Simulation summary

## D019 MoCo3
r2SCAN results
net magnetization: 0.48 μB per atom

## Sr2MnCdO2Se2 [No. 8], on the lattice of Sr2MnZnO2Se2
PBEsol results
net magnetization: 0.00 μB per atom

## Co7In [No. 225]
HSE06 results
remark: doubtful: the cell isn't fully relaxed
net magnetization: 1.64 μB per atom

## SrCu3O4 [Cmmm], -0.5% uniaxial strain along [010]
PBEsol+U results
remark: doubtful
net magnetization: 0.12 μB per atom

## NaBaAgVSe4 [No. 82]
PBEsol+SOC results
net magnetization: 0.13 μB per atom

## Pb2MnI6 [No. 162]
r²SCAN+rVV10+SOC results
net magnetization: 0.56 μB per atom

## CoPdSi [F-43m], on the lattice of IrPdSi
LDA+SOC results
net magnetization: 0.00 μB per atom

## IrRuPt2O8 [No. 71]
HSEsol results
remark: doubtful: the cells may be in different spin or electronic states, so their differences needn't come from the stated change
net magnetization: 0.08 μB per atom

## TaNbMn [Imma]
HSE06 results
net magnetization: 0.64 μB per atom

## FeMo3Al2 [No. 156]
LDA results
remark: not the ground state
net magnetization: 0.26 μB per atom

## ScVO2Cl2 [No. 25]
rev-vdW-DF2 results
net magnetization: 0.33 μB per atom

## TiNbMoCo [F-43m]
HSE06 results
net magnetization: 0.16 μB per atom

## AgNi2VS4 [No. 111], +2.4% uniaxial strain along [110]
HSE06 results
net magnetization: 0.25 μB per atom

## Tm2In [P63/mmc], at 4 GPa
PBEsol results
net magnetization: 0.92 μB per atom

## Cr2TiNbHf2N6 [No. 5]
BEEF-vdW results
net magnetization: 0.35 μB per atom

## Hf4PtCo [No. 123]
LDA results
net magnetization: 0.00 μB per atom

## L10 NiFe [P4/mmm]
LDA results
net magnetization: 1.44 μB per atom
measured: Fe0.5Ni0.5 (alloy, Fm-3m): saturation moment per atom 1.56 μB (single crystal, 300 K, disordered, volume magnetization)

## europium dicarbide [No. 139], +3% biaxial strain in the (001) plane
r2SCAN results
net magnetization: 2.29 μB per atom
measured: unstrained EuC2 (C2/c): saturation moment per atom 2.233 μB (ceramic, 2.5 K, vibrating sample magnetometry up to 14 T)

## Rh3Cu2In [P4/mmm]
PBEsol results
net magnetization: 0.20 μB per atom

## ScTiFeRe3 [No. 160]
PBEsol results
net magnetization: 0.38 μB per atom

## Ti2CuIn [P4/mmm], on the lattice of Ti2PdIn
r2SCAN results
remark: doubtful
net magnetization: 0.56 μB per atom

## Zr2VW [R-3m]
HISS results
net magnetization: 0.33 μB per atom

## InCrO2 [R-3m], +0.5% biaxial strain in the (11-20) plane
r2SCAN results
net magnetization: 0.75 μB per atom

## Sn2VS3Se3 [No. 156], at 1 GPa
r²SCAN+rVV10 results
net magnetization: 0.11 μB per atom